Calculated properties

According to a hybrid's calculation of manganese's light (HSE06 ΔSCF on r²SCAN+U's structure, scaled to measurement), Ca₂Ge₃O₈ in C2/m has an Eem(Mn²⁺) of 2.091 eV.
According to a hybrid's calculation of manganese's light (HSE06 ΔSCF on r²SCAN+U's structure, scaled to measurement), wurtsalt ZnZrN₂ in P3m1 has an Eem(Mn²⁺) of 1.829 eV.
At the a hybrid's calculation of manganese's light (HSE06 ΔSCF on r²SCAN+U's structure, scaled to measurement) level, Zn(C2H7ON4)(PO4) in P21/c shows an Eem(Mn²⁺) of 1.993 eV.
According to a hybrid's calculation of manganese's light (HSE06 ΔSCF on r²SCAN+U's structure, scaled to measurement), Mg2ZnO3 in P-3m1 (ion: Mn2+, site: Mg) has an Eem(Mn²⁺) of 1.67 eV.
At the a hybrid's calculation of manganese's light (HSE06 ΔSCF on r²SCAN+U's structure, scaled to measurement) level, BaSrZnWO₆ in F4̄3m shows an Eem(Mn²⁺) of 1.417 eV.
According to a hybrid's calculation of manganese's light (HSE06 ΔSCF on r²SCAN+U's structure, scaled to measurement), olivine-type Mg₂SiS₄ in Pnma has an Eem(Mn²⁺) of 1.785 eV.
At the a hybrid's calculation of manganese's light (HSE06 ΔSCF on r²SCAN+U's structure, scaled to measurement) level, calcium metatantalate in P3̄1m shows an Eem(Mn²⁺) of 2.457 eV.
According to a hybrid's calculation of manganese's light (HSE06 ΔSCF on r²SCAN+U's structure, scaled to measurement), double perovskite Ba₂CaTeO₆ has an Eem(Mn²⁺) of 2.33 eV.
According to a hybrid's calculation of manganese's light (HSE06 ΔSCF on r²SCAN+U's structure, scaled to measurement), BaCa2MgSi2O8 in P-3 has an Eem(Mn²⁺) of 1.894 eV.
At the a hybrid's calculation of manganese's light (HSE06 ΔSCF on r²SCAN+U's structure, scaled to measurement) level, Rb₂ZnAlF₇ in Imma shows an Eem(Mn²⁺) of 2.377 eV.
According to a hybrid's calculation of manganese's light (HSE06 ΔSCF on r²SCAN+U's structure, scaled to measurement), Ca2Ga2O2Se3 in Pnma (ion: Mn2+) has an Eem(Mn²⁺) of 1.641 eV.
According to a hybrid's calculation of manganese's light (HSE06 ΔSCF on r²SCAN+U's structure, scaled to measurement), Ca₂HfO₄ in Pbam has an Eem(Mn²⁺) of 1.584 eV.